Calculated properties

According to rev-vdW-DF2, the Si-terminated tetragonal MoSi2(112) surface with one Si atom at 0.5 Å depth replaced by S (remark: this method missed its lab check on pure metals; metastable, as a structure with a displaced host atom lies lower) has a substitutional formation energy E_f (μ_S from gaseous H2S minus H2, μ_Si from bulk solid Si) of -0.58 eV and an E_segr from a like site at 4.4 Å depth to this site (negative if exothermic) of -1.29 eV.
At the optB88-vdW//rev-vdW-DF2 level, D022 VAl3 (I4/mmm) shows an E_form of -0.29 eV/atom. In experiments on VAl3 (I4/mmm), the formation enthalpy is -111 kJ/mol (at 298 K, by calorimetry).
According to RPBE ΔSCF on r2SCAN+rVV10 geometries, a C atom (in C5CrO5; bonded to O and Cr, and to 3 Ru of the surface; one of 2 alike) of reacted Cr(CO)6 (split into C5CrO5 (on Ru) and CO (on Ru)) on (2×2)-O/Ru(0001) (0.25 ML, hcp hollow) (coverage 0.99 per nm²) (remark: not checked against measurements; other products may be lower) has a C 1s CLS with the bare substrate's work function added, vs. gaseous Cr(CO)6 (C site bonded to O and Cr) of -2.91 eV.
At the HSE06 ΔSCF on r2SCAN+rVV10 geometries level, a P atom (bonded to 3 H, and to Al of the surface) of intact adsorbed PH3 on clean α-Al2O3(0001) (coverage 0.73 per nm²) (remark: its lab check passed, but had no case like this) shows a P 2p3/2 core-electron binding energy (CEBE) from the adsorbate-free substrate's vacuum level on a scale anchored to one measured line of 137.82 eV.
At the RPBE level, the Ni vacancy on Ni/Si-terminated δ-Ni2Si(101) (ideal cut, lowest-energy termination) (remark: the same calculation in r2SCAN missed its lab check on pure metals' adatoms) shows a barrier height for migration along the [010] direction of 0.77 eV, an activation energy Q for [010] diffusion, formation plus migration, at exact stoichiometry and 300 °C of 1.07 eV, a migration energy barrier transverse to [010] of 1.47 eV and an activation energy for diffusion perpendicular to [010] (formation + migration), stoichiometric crystal at 300 °C of 1.77 eV.
According to DFT-PBEsol, W replacing In in GaInO4Zn (R3m) (ordered model, charge +3) (remark: its small supercell probably lowers the symmetry) has a nearest-neighbor W–O distance of 1.90 Å, a W–O stretching force constant for the nearest O atom of 13.1 eV/Å², a distance from W to each of its 2nd to 3rd closest O neighbors of 1.92 Å, a bond-stretching force constant between tungsten and each of its 2nd to 3rd closest oxygen atoms of 11.6 eV/Å², a tungsten–oxygen separation for the 4th to 5th closest neighbouring oxygen atoms of 1.98 Å and a W–O stretching force constant for the 4th to 5th nearest O atoms of 5.9 eV/Å².
At the ωB97M-V/SMD//B3LYP-D4 level, the aqueous cleavage of the Zn-O bond of Zn(OH)(H2O)2-OZn(OH)(H2O)2 (a cluster model of an oxide of In, Ga, Zn or Sn, such as IGZO or ITO) by two HF (3 further explicit waters, etchant at 1 mol/L, its parts already together, a path on which the metal first binds the new group) (remark: this method missed its lab check; the change with temperature is unreliable; the metal has fewer neighbors than in many solids, so may react far more easily than its film; the metal may hold too few waters; ωB97M-V's barriers on metals are below measured ones; forms with a further bridge, which can be much lower, were left out) shows a Gibbs energy of activation at 80 °C taken as the largest increase from the reactants or any preceding minimum on or off the reaction path of 34.1 kJ/mol and a decadic logarithm of the Eyring–Polanyi rate per bond in s⁻¹ at 80 °C with the pre-formed etchant complex at 1 mol dm⁻³ of 7.8.
At the DFT-r2SCAN level, antipolar orthorhombic Pbca Hf0.5Zr0.5O2 with a cerium cation fraction of 25% (stress-free, one quasi-random Hf12Zr12Ce8O64 cell) shows a pseudocubic lattice parameter, shortest axis of 5.154 Å, a median of the three pseudocubic lattice parameters of 5.187 Å and a maximum pseudocubic lattice parameter of 5.321 Å.
At the LAK ΔSCF on r2SCAN geometries level, an O atom (neighbours Zn at 1.98 Å (which has 4 O), Zn at 2.03 Å (4 O), In at 2.15 Å (5 O), In at 2.28 Å (4 O); 2.82 Å from the defect) at an O vacancy (charge 0; the missing O was bonded to 2 In and 2 Zn; nearest metals In at 2.1 Å, Zn at 2.1 Å, Zn at 2.6 Å, In at 3.2 Å and In at 3.5 Å) in amorphous In-Ga-Zn-O (In:Ga:Zn = 4:2:3) (remark: not checked against measurements; a learned potential made the glass; it may ionize in a larger cell; includes a lasting rearrangement of the glass) shows an O 1s core-level shift (CLS) from the mean O binding energy in the pristine film of -0.21 eV.
At the ωB97M-V//ωB97X-D3(BJ) level, gaseous MoPhCl4 (name: tetrachloro(phenyl)molybdenum) (remark: not checked against measurements) shows an adiabatic ionization energy (AIE) including structural rearrangement of the cation of 7.58 eV.
According to rev-vdW-DF2 on r2SCAN+rVV10 geometries, one CO2 molecule in amorphous SiCN:H dielectric whose H atomic fraction is 39% (represented by Si36N22C28H54) (at one cell's bottleneck, in a ring of 13 Si, 10 C and 3 N atoms, centred 1.98 Å from the nearest atom of the undisturbed glass, closest contact O to H 2.27 Å) (remark: not checked against measurements; the glass is a bond-switching model; for the intact gas, which may also react with the glass) has a permeation activation energy EP (maximum along the most favorable pathway through the glass, measured from the free gas) of 0.32 eV and a percolation barrier for diffusion through the glass, measured from the deepest site of 0.74 eV.
According to PBE0-D3(BJ)//ωB97X-D3(BJ), the gas-phase dissociative electron attachment e⁻ + Ge(O)Me → GeO + CH3⁻ (remark: not checked against measurements) has a thermochemical onset at 0 K of 0.77 eV.
According to HSE06 on r2SCAN+rVV10 geometries, Y-doped layered hexagonal Al0.75Sc0.25N (8.33% of cation sites, layers held flat) (stress-free, one quasi-random Al32Sc12Y4N48 cell) (remark: this method missed its lab check) has a computed electronic band gap (counting any defect levels) of 2.77 eV.
At the rev-vdW-DF2//r2SCAN+rVV10 level, the reaction PH2(tBu) → C4H10P* + H* (by P-H scission, with the H going to the surface's O; PH2(tBu) = (tert-butyl)phosphine) on amorphous HfO2 with 6.7 OH per nm² (1.19 nm² cell) (remark: r2SCAN+rVV10 missed its lab check on barriers; one patch of a glass that a learned potential made; other bonds change too) shows a transition-state energy relative to the adsorbed state of 1.08 eV and an ETS − E(separated reactants) of 0.20 eV.
At the CCSD(T)//ωB97X-D3(BJ) level, Cl⁺ fragment ion production via e⁻ + MoFCl3 → MoFCl2 + Cl⁺ + 2e⁻ in the gas phase (remark: not checked against measurements) shows a thermochemical onset at 0 K of 16.20 eV.
At the transition-state theory on r2SCAN+rVV10 level, the reaction Si-O + NH3 → Si-NH2 + H-O of one molecule with one Si-O bond in amorphous Al2SiO5 network (at one 1.66 Å bond picked as typical, with the attacked Si bonded to 4 O, and the leaving O to 1 Si and 2 Al at angles of 106° and 116° to the bond) (remark: not checked against measurements; a learned potential made the glass; other bonds change too; the search is unsure in glasses with a metal; includes the molecule's move from another atom, where it may react more easily; the attacked bond doesn't fully break; no tunnelling or back reaction) shows a base-10 logarithm of the unimolecular rate constant in s⁻¹ for reaction of the pre-reactive complex at 400 °C of -6.6 and a base-10 logarithm of the unimolecular rate constant in s⁻¹ for reaction of the pre-reactive complex at 900 °C of 1.9.